First-principles data

At the BLYP level, SrCr2As2 (space group I4/mmm) (uniaxially strained by +2.4% along [001]) shows an electronic DOS in a window of about ±0.2 eV centered on the Fermi energy of 0.673 states/eV per atom and a maximum site-projected spin moment of 2.428 Bohr magnetons. As measured, unstrained SrCr2As2 (I4/mmm) has an ordered moment of 1.9 μB (polycrystal, for Cr, 12 K, neutron powder diffraction).
According to HSE06 hybrid DFT, w-BN has a computed smallest valence-to-conduction band gap at the same k-point of 9.998 eV. When BN (hexagonal (layered), P63/mmc) is measured, the smallest direct gap is 6.42 eV (film, 300 K, photocurrent excitation spectroscopy).
At the PET-OMat-S+D3(BJ) (machine-learned potential) level, BeGa2O4 (space group P2_1/m) (+3.6% biaxial strain parallel to (001), zero out-of-plane strain) shows an E_strain of 27.75 meV per atom and a mean biaxial stress (tension positive) of 10.04 GPa.
According to DFT (PBEsol), CuAu-I Al0.5In0.5As has a harmonic mean of the directional hole effective masses of 0.111 m₀.
At the DFT (PBE) level, HfSnO4 (space group Cmmm) (+0.5% uniaxial strain along [001]) shows an average volume per atom of 12.7 Å^3/atom.
At the EAM (force field) level, Fe5Co2Pd2Ni (space group Amm2) (+2% uniaxial deformation along [100], cell otherwise fixed) (remark: doubtful: it relaxed to a cell whose proportions differ from the given one's by over 8%) shows an E_strain of 2.963 meV per atom and a σ_uniaxial (tensile > 0) of 3.830 GPa.
At the TPSS level, ordered Hf0.5Ti0.5N (space group P-6m2) (lattice parameters set to HfZrN2 values) shows an electronic DOS in a window of about ±0.2 eV centered on the Fermi energy of 0.328 states/eV per atom.
According to r2SCAN+rVV10, Ag3Ni3Sn2 (space group P-6m2) has an electronic DOS in a window of about ±0.2 eV centered on the Fermi energy of 0.585 states/eV per atom.
According to MACE-MPA-0 (machine-learned potential), In4GaNSb4 (space group Cm) has an average volume per atom of 29.6 Å^3/atom.
At the r2SCAN+rVV10 level, AuSn2 (space group I4/mmm) (biaxial ε∥ = -3.6%, (001) plane) (remark: doubtful: the k-mesh, or the interpolation on it, may be too coarse) shows an electronic DOS in a window of about ±0.2 eV centered on the Fermi energy of 0.343 states/eV per atom and a Fermi-surface average of vF of 10.08 10⁵ m/s.
According to DFT (PBE), NbVSi2 (space group Cmmm) has a mass per unit volume of 5.731 g/cm³, a mean nearest-neighbour distance of 2.507 Å, a unit cell dimension a of 3.421 Å, a lattice parameter b of 4.493 Å, a unit-cell parameter c of 7.542 Å and an average Nb-site bond length (12 nearest neighbors) of 2.817 Å.
At the AM05 level, Ni2CuSn (space group F-43m) (remark: doubtful: it includes the strain energy of another functional's geometry) shows a formation energy per atom of -0.07 eV per atom.